Task: estimate the GFN1-xTB (tight binding) result for boron monoarsenide (P63/mmc) (remark: doubtful: it relaxed to a cell whose proportions differ from the given one's by over 8%).
Answer: atomic volume 12 Å³/atom
When BAs (F-43m) is measured, the volume is 13.63 Å³/atom (diffraction).

Task: estimate the WC result for PdPtSn6Sr2 (Amm2).
Answer: D(E) averaged from about 0.2 eV below to about 0.2 eV above EF 0.374 states/eV per atom

Q: What does mBEEF give for Ag2GaBS4 (I-4)?
A: The directionally averaged hole effective mass (harmonic mean) is 0.915 m_e.

Q: What does PBEsol give for LiS2Y (I41/amd)?
A: The ε(0) is 20.

Q: What does HSE06 give for B2InP2Sb (P3m1)?
A: The G_Hill is 67.19 GPa, the VRH Young's modulus is 164.0 GPa, the single-crystal elastic constant C11 is 179.2 GPa, the single-crystal elastic constant C12 is 49.18 GPa, the single-crystal elastic constant C13 is 44.38 GPa and the single-crystal elastic constant C33 is 255.5 GPa.

Task: estimate the r2SCAN result for Ba2Bi2O2Se3 (C2/m) (remark: doubtful).
Answer: directionally averaged hole effective mass (harmonic mean) 0.639 m_e

Q: What does AM05+SOC give for Fe4TaTi (F-43m) (in the HfTiFe4 lattice) (remark: doubtful)?
A: The D(E) averaged from about 0.2 eV below to about 0.2 eV above EF is 1.131 states/eV per atom, the largest local magnetic moment (spin contribution) is 1.857 Bohr magnetons and the largest magnitude of the atomic orbital moment μL is 0.073 Bohr magnetons.

Q: What does PBEsol+D3(BJ) give for CsKRb2S2 (P-4m2) (+1.2% strain applied along the [100] axis)?
A: The atomic volume is 36 Å³/atom.

Task: estimate the SevenNet-0 (machine-learned potential) result for ordered CrTe1.5Se0.5 (P21).
Answer: formation energy -0.2 eV/atom

Task: estimate the HSE06 result for cadmium carbodiimide (R-3m) ((11-20) in-plane biaxial strain of -1.5%).
Answer: calculated smallest direct gap 3.683 eV

Q: What does HSE06 give for Mg3ZnS3Se (P3m1)?
A: The calculated smallest direct gap is 3.349 eV.

Task: estimate the PET-OMat-S (machine-learned potential) result for ZnNi2Ga (P4/mmm).
Answer: single-crystal elastic constant C44 94.87 GPa, ν_VRH 0.342, longitudinal acoustic velocity (polycrystalline average) 5.100 km s⁻¹, transverse sound velocity vt of the polycrystalline aggregate 2.498 km s⁻¹ and Debye temperature from elastic constants 363.2 K

Task: estimate the PBEsol result for AlCdGaNa2Se8Zn3 (P1).
Answer: transverse sound velocity vt of the polycrystalline aggregate 1.830 km s⁻¹ and Debye temperature from elastic constants 209.2 K

Task: estimate the HSE06 result for AgAs2Bi2Hg (Pm).
Answer: D(E) averaged from about 0.2 eV below to about 0.2 eV above EF 0.351 states/eV per atom

Task: estimate the MS1 result for As2CaMg4P2Sr (Cm) (remark: doubtful).
Answer: electron effective mass 0.40 m_e

Q: What does r²SCAN+SOC give for BaBi2Hf (R-3m) ((0001) in-plane biaxial strain of -2%)?
A: The D(E) averaged from about 0.2 eV below to about 0.2 eV above EF is 0.229 states/eV per atom, the average band velocity magnitude at EF is 5.773 10⁵ m/s, the strain energy is 6.412 meV atom⁻¹ and the mean in-plane stress σ∥ (positive = tensile) is -1.499 GPa.

Q: What does PBEsol give for AlSe3SrTeTl (Aem2)?
A: The bulk modulus is 28 GPa.

Task: estimate the PET-OMat-S (machine-learned potential) result for AuBaGa2Mg (Imm2) (remark: without LO-TO splitting).
Answer: highest-frequency Γ mode without LO–TO splitting 221 cm⁻¹

Q: What does MACE-MPA-0 (machine-learned potential) give for B3N5Sc2 (Imm2) (remark: without LO-TO splitting)?
A: The highest-frequency Γ mode without LO–TO splitting is 1080 cm⁻¹.

Task: estimate the PBEsol result for Mn3PdPt2Ni6 (C2/m).
Answer: bulk modulus 209 GPa

Task: estimate the PBEsol0 result for chalcopyrite magnesium silicon nitride (+4.5% uniaxial deformation along [110], cell otherwise fixed).
Answer: calculated smallest direct gap 5.532 eV
Experimentally, MgSiN2 (Pna21) has a smallest direct gap of 6.35 eV (film, optical transmittance).

Task: estimate the HSE06 result for HfNb8 (I4/mmm) (in the Nb8V lattice).
Answer: D(E) averaged from about 0.2 eV below to about 0.2 eV above EF 1.092 states/eV per atom

Task: estimate the r2SCAN result for BeCdSb4Sn2 (I-42m).
Answer: maximum zone-centre phonon frequency ω_max of the modelled cell 451.5 cm⁻¹

Task: estimate the vdW-DF3-opt1 result for BiLaRb2Te4 (P2/m).
Answer: formation energy -1.1 eV/atom